Co-Fe compound CoFe in P-6m2, No. 187 | r2SCAN (remark: doubtful) | average volume per atom 9.9 Å3/atom; vs expt.: CoFe (Pm-3m): volume = 11.66 Å³/atom (diffraction)
Sn2SiGeO8 in P1 | MACE-MPA-0 (machine-learned potential) | average volume per atom 18.6 Å3/atom
Zn3Sb2P4 in P-43m | PBE | average volume per atom 24.2 Å3/atom
zinc-blende ZnS in F-43m | LDA | average volume per atom 18.7 Å3/atom; vs expt.: volume = 19.84 Å³/atom (diffraction)
HfTiNbN3 in Imm2 | r2SCAN | average volume per atom 10.7 Å3/atom
GeSiCSn in R3m, No. 160 | PBE | average volume per atom 19.5 Å3/atom
Pb4S3Se in Pmmm, No. 47 | SevenNet-0 (machine-learned potential) | average volume per atom 27.8 Å3/atom
B1 SrSe | LDA | average volume per atom 28.9 Å3/atom; vs expt.: volume = 30.23 Å³/atom (diffraction)
hafnium zirconium selenide Hf3ZrSe8 in P2/m, No. 10 | PET-OMAD-S+D3(BJ) (machine-learned potential) | average volume per atom 22.5 Å3/atom
BaSb2O6 in P-31m, No. 162 | revPBE | average volume per atom 16.8 Å3/atom; vs expt.: volume = 15.59 Å³/atom (294 K, diffraction)
tr3-CaSi2 | SevenNet-0 (machine-learned potential) | average volume per atom 22.6 Å3/atom; vs expt.: CaSi2 (P-3m1): volume = 22.25 Å³/atom (diffraction)
rubidium zinc hydride RbZnH3 in Pm-3m, No. 221 | LDA | average volume per atom 11.3 Å3/atom
niobium chloride NbCl4 in C2/m, No. 12 | MACE-MPA-0+D3(BJ) (machine-learned potential) | average volume per atom 25.2 Å3/atom; vs expt.: volume = 24.57 Å³/atom (diffraction)
KRb2Ti3P3Br6 in P-62m | SevenNet-l3i5 (machine-learned potential) | average volume per atom 30.2 Å3/atom
Pb2STe in C2/m | PET-OMAD-S (machine-learned potential) | average volume per atom 29.5 Å3/atom
Pd4Te3S5 in R3, No. 146 | PBE | average volume per atom 20.5 Å3/atom
ruthenium zinc boride RuZnB4 in Pmm2, No. 25 | PBE | average volume per atom 9.2 Å3/atom
HfZrNbN3 in I4mm | PBEsol | average volume per atom 11.2 Å3/atom
In4SeS3 in Pm, No. 6 | PBEsol | average volume per atom 23.8 Å3/atom
AgBiS2 in R-3m | PBEsol | average volume per atom 21.2 Å3/atom; vs expt.: AgBiS2 (P-3m1): volume = 22.79 Å³/atom (diffraction)
SnGeSSe in Pmc21, No. 26 | rev-vdW-DF2 | average volume per atom 24.3 Å3/atom
HfTaC2 in P4/mmm | PBEsol | average volume per atom 11.5 Å3/atom
B3 AlAs | PBEsol | average volume per atom 22.8 Å3/atom; vs expt.: volume = 22.67 Å³/atom (diffraction)
potassium sodium gallium telluride KNaGa2Te4 in I422, No. 97 | PET-OMAD-S+D3(BJ) (machine-learned potential) | average volume per atom 26.8 Å3/atom
1T-HfSe2 | PBE+D3(BJ) | average volume per atom 24.2 Å3/atom
hafnium zirconium selenide Hf2ZrSe6 in P-31m, No. 162 | MACE-MPA-0+D3(BJ) (machine-learned potential) | average volume per atom 24.1 Å3/atom
Al2GaB3N6 in Cm | PET-OMat-S (machine-learned potential) | average volume per atom 8.5 Å3/atom
Zn4Se2STe in Pmm2, No. 25 | PBE | average volume per atom 24.0 Å3/atom
indium gallium aluminum phosphide In2GaAlP4 in Pm, No. 6 | LDA | average volume per atom 22.3 Å3/atom
SiGe in P21, No. 4 | PBEsol | average volume per atom 19.0 Å3/atom
ZrSn2GeO8 in I-4 | MACE-MPA-0+D3(BJ) (machine-learned potential) | average volume per atom 11.1 Å3/atom
gallium aluminum indium sulfide Ga2AlInS6 in R3, No. 146 | PET-MAD-S 1.6 (machine-learned potential) | average volume per atom 18.9 Å3/atom